At the GGA-PBEsol level, monoclinic GeSSe (space group #9) shows a cell volume per atom of 25.1 Å^3/atom.

According to GGA-PBE, CeCu2Ge2 (space group I4/mmm) (+2.25% biaxial strain in the (001) plane) has an out-of-plane strain ε_⊥ for the (001) orientation of -2.287 %.

According to GFN1-xTB (tight binding), trigonal Ga2Al4NAs5 (space group #156) has a lowest ω_opt(Γ) (< 0 if imaginary) of 30.52 cm-1.

At the r²SCAN level, hexagonal NiPt (space group #187) (uniaxial strain ∥ [0001]: +2.4%) shows a cell volume per atom of 13.5 Å^3/atom.

At the DFT-LDA level, alpha-NiS (space group #194) (+2.4% (0001) biaxial strain) (remark: without LO-TO splitting) shows a highest phonon wavenumber at q = 0 (without LO–TO splitting) of 300 cm-1. When unstrained NiS (R3m) is measured, the highest zone-centre phonon is 370 cm⁻¹ (Raman).

At the HSE level, orthorhombic Li3AgAuH5 (space group #44) shows a calculated band gap of 1.34 eV.

According to GGA-PBE, HfZrSi4 (space group Pmma) (-0.5% biaxial strain in the (010) plane) has a first-shell Si bond distance (max.) of 2.984 Å and an out-of-plane strain ε_⊥ for the (010) orientation of 0.362 %.

At the GGA-PBEsol level, monoclinic Hf2Zr3TiN6 (space group #8) (+0.5% (001) biaxial strain) shows a density of states within about 0.4 eV of the Fermi energy of 0.352 states/eV per atom, a total energy per atom referenced to zero strain of 0.905 meV atom⁻¹ and a mean in-plane normal stress in the tension-positive convention of 2.752 GPa.